Cd4SnSe5 in I4/mmm, uniaxial [110] strain of +2% by r2SCAN -> density of states within about 0.2 eV of the Fermi level 0.130 states/eV per atom, energy relative to the unstrained cell 2.451 meV/atom, uniaxial stress, positive in tension 1.702 GPa
Sr2ZnO2Br2 in C2/m, +1% (100) biaxial strain, out-of-plane dimension fixed by HSE06 -> calculated band gap 5.04 eV
Ni3Si2 in R-3m by PBEsol -> lowest optical phonon at the zone centre (negative if imaginary) 72.77 cm⁻¹
RuRhGa2 in P4/mmm by HSE12s -> density of states within about 0.2 eV of the Fermi level 0.197 states/eV per atom, mean Fermi velocity 10.77 10⁵ m/s
SrMg2Bi2 in P-3m1 by HSE12s -> calculated smallest direct gap 1.126 eV
MoPt2-type VNi2, biaxially strained by -2.4% in the (001) plane by PBEsol -> density of states within about 0.2 eV of the Fermi level 0.781 states/eV per atom, mean Fermi velocity 3.708 10⁵ m/s, energy relative to the unstrained cell 18.89 meV/atom, mean in-plane stress, positive in tension -11.93 GPa
Sn2PtSSe5 in P3m1, at 4 GPa by rVV10 (remark: without LO-TO splitting) -> highest zone-center phonon 285 cm⁻¹
Ge2Sn2TeSSe2 in Cm by HSE06 -> calculated band gap 0.40 eV
Al3NPAs in Imm2 by PBEsol -> electron effective mass 0.15 electron masses
Sc2InYN4 in P4mm by PET-OMAD-S+D3(BJ) (machine-learned potential) -> formation energy -1.55 eV per atom
Ta2WMo in P4mm by EAM (force field) -> shear modulus (Hill average) 95.90 GPa, Young's modulus (Hill average) 252.9 GPa, elastic constant C11 333.1 GPa, elastic constant C12 179.1 GPa, elastic constant C13 179.9 GPa, elastic constant C33 345.8 GPa
Ag2CuIn in P4/mmm by HSE06 -> lowest optical phonon at the zone centre (negative if imaginary) 83.20 cm⁻¹
VRuCoPt in Pmmm by HSE06 -> density of states within about 0.4 eV of the Fermi level 0.385 states/eV per atom, highest zone-centre vibration of the computed cell 293.8 cm⁻¹
CdZn2SSe2 in I-4m2 by HSE06 -> formation energy -0.83 eV per atom
MgZnO2 in R3m by PET-MAD-S 1.6 (machine-learned potential) -> mean lattice thermal conductivity at 300 K 43.57 W/(m K), lattice thermal conductivity across the c axis at 300 K 49.41 W/(m K), lattice thermal conductivity along the c axis at 300 K 31.89 W/(m K), mean lattice thermal conductivity at 300 K with a single isotope of each element 47.50 W/(m K)
LaLuTa2O8 in C2 by PBEsol -> static dielectric constant 21.7
BaPt2Li4 in I4/mmm by MACE-MPA-0 (machine-learned potential) (remark: doubtful: the cell is unstable against strain in DFT) -> shear modulus (Hill average) 11.11 GPa, Young's modulus (Hill average) 31.25 GPa, elastic constant C11 66.52 GPa, elastic constant C12 64.72 GPa, elastic constant C13 28.78 GPa, elastic constant C33 123.5 GPa
NiTiAl2 in P3m1 by HSE06 (remark: without LO-TO splitting) -> highest zone-center phonon 322 cm⁻¹
Cu4Hg2SiGeS8 in Pm by PBEsol -> volume 19.1 Å³ per atom
NbGa in Cmcm, -1.5% biaxial strain in the (010) plane, other dimensions held by rSCAN (remark: doubtful: the average over energy may be far from the value at the Fermi level itself, and can even change the other way) -> density of states within about 0.2 eV of the Fermi level 0.238 states/eV per atom
NbVN2 in P3m1 by HSE06 -> bulk modulus 260 GPa
AlNbO4 in F-43m by PET-MAD-S 1.6 (machine-learned potential) -> bulk modulus 97 GPa
MnGa2SO3 in P1 by r2SCAN (remark: not the ground state; doubtful) -> hole mass (harmonic mean over directions) 2.123 m_e
YTlSSe in P-6m2, -3.6% uniaxial strain along [0001] by PET-MAD-S 1.6 (machine-learned potential) -> energy relative to the unstrained cell 6.778 meV/atom, uniaxial stress, positive in tension -2.151 GPa
Ca3STe2 in P-3m1 by HSE06 -> calculated smallest direct gap 3.233 eV
K3Ag3As2 in R-3m by PET-MAD-S 1.6 (machine-learned potential) -> volume 27.7 Å³ per atom; vs experiment: volume 27.64 Å³/atom (diffraction)
PdNiCuIn in I-4m2 by PBEsol -> density of states within about 0.2 eV of the Fermi level 0.326 states/eV per atom, mean Fermi velocity 7.806 10⁵ m/s, shear modulus (Hill average) 52.49 GPa, Young's modulus (Hill average) 142.2 GPa, elastic constant C11 201.9 GPa, elastic constant C12 138.7 GPa
AlTaO4 in P2/c by r2SCAN -> volume 10.0 Å³ per atom; vs experiment: AlTaO4 (C2/m): volume 11.73 Å³/atom (diffraction)
VRh3Ga2 in P4/mmm by PBEsol (remark: without LO-TO splitting) -> highest zone-center phonon 296 cm⁻¹
Fe2CoPd in Cmmm by PBEsol -> density 9.511 g/cm³, mean distance to the nearest neighbour 2.570 Å, lattice constant a 5.181 Å, lattice constant b 7.216 Å, lattice constant c 2.588 Å, mean distance from the Co site to its 12 nearest neighbours 2.577 Å
ScTiP2 in P4/mmm by PBEsol -> bulk modulus 123 GPa
Ag2PbBr4 in C2/m by PET-MAD-S 1.6 (machine-learned potential) -> volume 31.7 Å³ per atom